| formula | symmetry | experiment | method | remark | result |
|---|---|---|---|---|---|
| iron dibromide | P-3m1, trigonal | ordered moment = 3.9 μB (for Fe) | r²SCAN+rVV10 | - | spin moment of Fe 3.54 μB |
| PbFe12O19 | P63/mmc | - | PBE0 | - | spin moment of Fe 4.00 μB; spin moment of O 0.39 μB |
| K2FeGe3Se8 | P21 | - | revPBE | it relaxed far from the starting structure | spin moment of Fe 3.19 μB |
| rubidium iron molybdate | P-3m1, trigonal | RbFeMo2O8 (P-3): ordered moment = 3.9 μB (for Fe, 2 K, neutron diffraction) | PBE+D3 | D3 may have made this false | spin moment of Fe 3.77 μB |
| triphylite (lithium iron(II) phosphate) | - | ordered moment = 4.09 μB (olivine, orthorhombic, for Fe, quoted from earlier work) | DFT (PBEsol) | - | spin moment of Fe 3.26 μB |
| beta-iron disilicide | - | - | DFT (PBE) | - | spin moment of Fe 0.00 μB |
| Fe3P | I-4 | ordered moment = 1.84 μB (Fe3P type, for Fe, Fe(II) site, neutron diffraction) | BEEF-vdW | - | spin moment of Fe 2.41 μB |
| L12 Pt3Fe | Pm-3m, cubic | ordered moment = 3.3 μB (Cu3Au type, for Fe, atomically ordered, neutron diffraction) | PBE+D3 | - | spin moment of Fe 3.26 μB; spin moment of Pt 0.00 μB |
| θ-Al13Fe4 | - | - | DFT (PBE) | - | spin moment of Fe 0.00 μB |
| iron(II) orthosilicate | Pnma, orthorhombic | ordered moment = 3.9 μB (olivine, for Fe, Fe II site, neutron diffraction) | vdW-DF-cx | - | spin moment of Fe 3.37 μB |
| pyrite FeS2 | Pa-3 | - | vdW-DF-cx | - | spin moment of Fe 0.00 μB |
| dicalcium ferrite | Pnma, orthorhombic | ordered moment = 4.5 μB (for Fe, 4.2 K) | AM05 | - | spin moment of Fe 3.39 μB |
| TmFeO3 | Pnma | - | BLYP | 4f moments left out | spin moment of Fe 3.52 μB |
| FeTe2O5Br | P21/c | ordered moment = 4.02 μB (single crystal, for Fe, amplitude of incommensurate modulated moment, combined 1.8 K and 5 K data, neutron diffraction) | RPBE | it relaxed far from the starting structure | spin moment of Fe 3.63 μB |
| Al2Fe3Si4 | Cmcm, orthorhombic | - | DFT (PBE) | - | spin moment of Fe 0.00 μB |
| iron(II) metasilicate | Pbca, orthorhombic | - | B3LYP | - | spin moment of Fe 3.49 μB |